Formula, Space group, System, experiment, Theory, Remark, Result
InGaTeSe, -, sheet, -, HSE06, doubtful: it includes the strain energy of another functional's geometry, energy of mixing from InGaSe2 and InGaTe2 as such sheets 10.21 meV/atom
B-Ta2O5, "C2/c, no. 15", "(001)-oriented surface, 8.0 Å film", "bulk Ta2O5 (Amm2): band gap 4.0 eV (powder, diffuse reflectance)", HSE06@PBE, -, calculated smallest direct gap 4.884 eV
AgIn, -, "thin film exposing the (100) face, about 7 Å thick (on the ordered crystal's own axes), with Ga for the outermost In", -, PBE, -, mean distance to the nearest neighbour 2.934 Å; height between the outermost atoms 4.813 Å; distance from a replaced site to the nearest atom of the rest of the film 2.998 Å
Li3Bi, "P6_3/mmc, no. 194", -, Li3Bi (Fm-3m): density 5.06 g/cm³, PBE, -, lattice constant a 4.800 Å; lattice constant c 8.526 Å; density 4.487 g/cm³; mean distance to the nearest neighbour 2.769 Å; shortest distance between two atoms 2.766 Å
chalcopyrite CuGaSe2, -, "(110)-oriented surface, 13.8 Å film", "bulk CuGaSe2 (chalcopyrite, I-42d): band gap 1.7 eV", r2SCAN, -, calculated band gap 1.19 eV
Al2O3, -, "(100) film, about 12 Å thick", -, PBEsol, -, ionization potential 6.94 eV
beta-InSe, P63/mmc, "As substituting for Se, 1 in 16", -, LDA, doubtful, net spin moment of the cell 0.000 μB; largest spin moment on one atom 0.000 μB
InAl2B3N6, "Cm, no. 8", -, -, PBE, doubtful: it includes the strain energy of another functional's geometry, formation energy -0.59 eV/atom
δ′-NbN, P63/mmc, "neutral Nb vacancy, 36-atom cell", -, r²SCAN+rVV10, -, density of states within about 0.4 eV of the Fermi level 0.235 states/eV per atom
GaSe, "P-6m2, no. 187", "2D sheet, 4 layers", GaSe (phase not stated): electron affinity 3.35 eV, HSE06@PBE, -, electron affinity 3.77 eV
AlB2-type HfB2, "P6/mmm, no. 191", "neutral vacant Hf site, 24-atom cell", -, PBEsol, -, density of states within about 0.4 eV of the Fermi level 0.164 states/eV per atom
YLuN2, P4/mmm, "(110) surface, 7.1 Å film", -, PBE, doubtful: it includes the strain energy of another functional's geometry, surface energy 1.00 J/m2
GeSb2Te4, "R-3m, no. 166", "(10-11)-oriented surface, 7.3 Å film", -, PBEsol, -, work function 4.57 eV
TiNbC2, "R-3m, no. 166", "(10-10)-oriented surface, 3.6 Å film", -, PET-OMAD-S (machine-learned potential), -, surface energy 3.06 J/m2
ScAlTa2O8, Imm2, -, -, PBEsol, -, lattice constant a 6.597 Å; lattice constant b 6.622 Å; lattice constant c 6.095 Å
MgGaAlO4, "Imma, no. 74", "neutral vacant O site (next to 2 Al, 1 Ga and 1 Mg), 28-atom cell, from the pure elements", -, LAK, doubtful: it includes the strain energy of another functional's geometry, formation energy 6.72 eV